{"compound": "In2GaAlAs4", "space_group": "P-42m", "system": "on the lattice of In2GaAlSb4", "method": "PBE", "bulk modulus B0 [GPa]": 15}
{"compound": "InAl3O6", "space_group": "R3", "method": "PBEsol", "remark": "without LO-TO splitting", "highest Γ-point phonon frequency [1/cm]": 702}
{"compound": "h-BN", "space_group": "P63/mmc", "system": "-4.5% biaxial strain in the (0001) plane, other dimensions held", "method": "rev-vdW-DF2", "remark": "doubtful", "harmonic mean of the directional hole effective masses [m_0]": 0.948}
{"compound": "WZrS₂Te₂", "space_group": "P3m1, No. 156", "method": "r2SCAN+rVV10", "density of states at the Fermi energy [states/eV per atom]": 0.315}
{"compound": "Zr2S3Te", "space_group": "R-3m", "method": "SevenNet-l3i5 (machine-learned potential)", "stiffness matrix element C44 [GPa]": 19.52, "Hill-averaged Poisson ratio": 0.301, "longitudinal acoustic velocity (polycrystalline average) [km s⁻¹]": 3.733, "transverse elastic wave velocity in the polycrystal [km s⁻¹]": 1.991, "ΘD (elastic) [K]": 224.1}
{"compound": "Ge4SSeTe2", "space_group": "Pm", "system": "+2.25% shear strain between [100] and [010]", "method": "rev-vdW-DF2", "remark": "doubtful: the gap is so narrow that the bands may be inverted", "electron band mass [m_0]": 0.33}
{"compound": "vacancy-ordered double perovskite cesium hexachlorostannate(IV)", "method": "r2SCAN", "remark": "without LO-TO splitting", "highest Γ-point phonon frequency [1/cm]": 298, "expt.": "highest zone-centre phonon 308 cm⁻¹ (vacancy-ordered double perovskite, powder, Raman spectroscopy)"}
{"compound": "LiCaHgAl", "space_group": "F4̄3m, No. 216", "method": "WC", "density of states within about 0.2 eV of the Fermi energy [states/eV per atom]": 0.183, "Fermi velocity averaged over the Fermi surface [10⁵ m/s]": 4.977}
{"compound": "PbLa₂TiO₆", "space_group": "R3̄, No. 148", "method": "mBJ", "electron band mass [m_0]": 1.34}
{"compound": "HfTiO4", "space_group": "P-4m2", "method": "r2SCAN+rVV10", "theoretical smallest valence-to-conduction band gap at the same k-point [eV]": 2.762}
{"compound": "Pb₃HgSe₄", "space_group": "R3̄m, No. 166", "method": "PBE", "theoretical band gap [eV]": 0.40}
{"compound": "Mg₂ZnO₃", "space_group": "Immm, No. 71", "method": "mBJ", "theoretical band gap [eV]": 4.49}
{"compound": "LiAu₆Cd", "space_group": "P4/mmm, No. 123", "system": "shear strain of +4.5% between the [110] and [001] directions", "method": "PBEsol", "E(ε) − E(0) [meV atom⁻¹]": 3.266, "tangential stress [GPa]": 1.423}
{"compound": "yttrium orthoscandate", "space_group": "Pm3̄m, No. 221", "method": "PBE", "density [g/cm^3]": 4.680, "average nearest-neighbor distance [Å]": 2.172, "cell length a [Å]": 4.011, "mean bond length between the Sc site and its 6 nearest neighbours [Å]": 2.005, "expt.": "YScO3 (perovskite, Pnma): density 4.931 g/cm³ (from unit-cell volume)"}
{"compound": "LaInSeTe", "space_group": "R3m", "system": "on the lattice of LaInSTe", "method": "PBEsol", "theoretical band gap [eV]": 0.25}
{"compound": "InGaTe₂", "space_group": "I222, No. 23", "system": "+2% axial strain in the [100] direction", "method": "PET-OMat-S (machine-learned potential)", "E(ε) − E(0) [meV atom⁻¹]": 1.659, "uniaxial tensile stress (negative in compression) [GPa]": 0.845}
{"compound": "face-centered cubic palladium", "method": "SevenNet-0 (machine-learned potential)", "Voigt–Reuss–Hill shear modulus [GPa]": 44.51, "VRH Young's modulus [GPa]": 122.5, "stiffness matrix element C11 [GPa]": 192.3, "stiffness matrix element C12 [GPa]": 150.0, "stiffness matrix element C44 [GPa]": 72.92, "expt.": "shear modulus 43 GPa (polycrystal, coarse-grained, fully dense), Young's modulus 121 GPa, C11 227.1 GPa (fcc, 298 K), C12 177.1 GPa (single crystal, 293 K, ultrasonic), C44 71.73 GPa (cubic, single crystal, 300 K)"}
{"compound": "Co3SSe2", "space_group": "P4/nmm", "system": "on the lattice of Fe3SSe2", "method": "rev-vdW-DF2", "remark": "doubtful", "density of states within about 0.4 eV of the Fermi energy [states/eV per atom]": 0.991, "spin polarization P close to the Fermi level [%]": 15.40}
{"compound": "Hf₅Pt₃Si₈", "space_group": "Pm, No. 6", "method": "r2SCAN", "density [g/cm^3]": 10.83, "average nearest-neighbor distance [Å]": 2.520, "cell length a [Å]": 6.442, "cell parameter along the b axis [Å]": 3.850, "c-axis lattice parameter [Å]": 10.53, "∠(a, c) of the conventional cell [deg]": 90.51}
{"compound": "Ge₅SiN₈", "space_group": "R3̄m, No. 166", "system": "(101̄0) plane strained biaxially by +2%", "method": "MACE-MPA-0 (machine-learned potential)", "E(ε) − E(0) [meV atom⁻¹]": 11.44, "average in-plane stress (tensile positive) [GPa]": 8.909}
{"compound": "In₃GaO₆", "space_group": "R3, No. 146", "method": "PW91", "theoretical band gap [eV]": 1.62}
{"compound": "CoAg₂Cu", "space_group": "Pmm2, No. 25", "system": "(001) plane strained biaxially by +1.5%", "method": "PET-OMat-S (machine-learned potential)", "E(ε) − E(0) [meV atom⁻¹]": 3.001, "average in-plane stress (tensile positive) [GPa]": 2.124}
{"compound": "Pb₂HfSnO₆", "space_group": "C2/m, No. 12", "method": "LDA", "electron band mass [m_0]": 0.31}
{"compound": "Be₃ZnO₃Se", "space_group": "Pm, No. 6", "system": "+0.75% axial strain in the [100] direction", "method": "PBEsol", "cell length a [Å]": 5.194, "cell parameter along the b axis [Å]": 3.131, "c-axis lattice parameter [Å]": 5.378, "density [g/cm^3]": 4.182, "average nearest-neighbor distance [Å]": 1.732, "shortest Se–neighbor distance in the first coordination shell [Å]": 2.164}
{"compound": "WNb₂ReS₈", "space_group": "Pmm2, No. 25", "system": "(001) plane strained biaxially by -1%", "method": "rev-vdW-DF2", "density of states within about 0.4 eV of the Fermi energy [states/eV per atom]": 0.281, "E(ε) − E(0) [meV atom⁻¹]": 1.903, "average in-plane stress (tensile positive) [GPa]": -1.461}
{"compound": "WMo₃O₁₂", "system": "sheet, +2% in-plane uniaxial strain perpendicular to the shortest lattice vector", "method": "PBEsol", "E(ε) − E(0) [meV atom⁻¹]": 3.612, "2D uniaxial stress σ (positive in tension) [N/m]": 3.869}
{"compound": "Al₂PAs", "space_group": "R3̄m, No. 166", "method": "r2SCAN", "theoretical band gap [eV]": 0.00}
{"compound": "SbB₃N₄", "space_group": "Imm2, No. 44", "method": "PBE+D3(BJ)", "atomic volume [Å3/atom]": 13.0}
{"compound": "2H-gallium monoarsenide", "system": "+0.75% axial strain in the [0001] direction", "method": "GFN1-xTB (tight binding)", "atomic volume [Å3/atom]": 24.2, "expt.": "unstrained GaAs (F-43m): volume 22.59 Å³/atom (diffraction)"}
{"compound": "Sr2HfGeO6", "space_group": "Fm-3m", "system": "at 5 GPa", "method": "LDA", "bulk modulus B0 [GPa]": 224}
{"compound": "InAlSb₂", "space_group": "P3m1, No. 156", "method": "PBE", "Voigt–Reuss–Hill shear modulus [GPa]": 23.10, "VRH Young's modulus [GPa]": 58.55, "stiffness matrix element C11 [GPa]": 75.63, "stiffness matrix element C12 [GPa]": 28.85, "stiffness matrix element C13 [GPa]": 19.99}
{"compound": "EuTa₂O₆", "space_group": "P4/mmm, No. 123", "method": "PBE", "cell length a [Å]": 3.967, "c-axis lattice parameter [Å]": 8.005, "density [g/cm^3]": 8.038, "average nearest-neighbor distance [Å]": 2.061, "shortest O–neighbor distance in the first coordination shell [Å]": 1.926, "longest center-to-vertex distance in the O coordination polyhedron [Å]": 2.077}